With optB88-vdW, we obtain for Cr1 Cu1 K1 N2 (P-4m2) a maximum local spin moment of 2.026 μB. With PET-OMAD-S (machine-learned potential), we obtain for Ga1 In1 P1 Sb1 (Pmm2) (-1% equibiaxial strain in (001)) (remark: without LO-TO splitting) a highest phonon wavenumber at q = 0 (without LO–TO splitting) of 303 cm^-1. With DFT-r2SCAN, we obtain for Hf1 N3 Ti2 (P-3m1) an electronic DOS in a window of about ±0.2 eV centered on the Fermi energy of 0.354 states/eV per atom. With PBE+D3(BJ), we obtain for Br2 Fe2 O5 Sr3 (I4/mmm) (+1% equibiaxial strain in (001)) (remark: not the ground state) a volume of 16.5 Å³ per atom. In experiments on unstrained Br2 Fe2 O5 Sr3 (I4/mmm), the volume is 16.56 Å³/atom (diffraction).